Computed values

Compound & Symmetry & Theory & Result & experiment \\
\hline
lanthanum lutetium oxide (LaLuO3) & Pnma & HSE06 & computed smallest direct band-gap energy Eg,dir 6.36 eV; ρ_calc 8.20 g/cc; formation energy with respect to competing phases 9 meV per atom & optical gap = 5.6 eV (at an unstated temperature, on a single crystal) \\
double perovskite strontium yttrium tantalate & - & HSE06 & computed smallest direct band-gap energy Eg,dir 5.55 eV; ρ_calc 6.40 g/cc; formation energy with respect to competing phases -36 meV per atom & optical gap = 4.7 eV (at room temperature, from the onset of optical absorption) \\
SnGeS2 & Pmc21 & HSE06 & computed smallest direct band-gap energy Eg,dir 1.65 eV; computed electronic band gap Eg with SOC included 1.24 eV & - \\
Cs2SnTe4 & Pnma & HSE06 & computed smallest direct band-gap energy Eg,dir 1.25 eV & - \\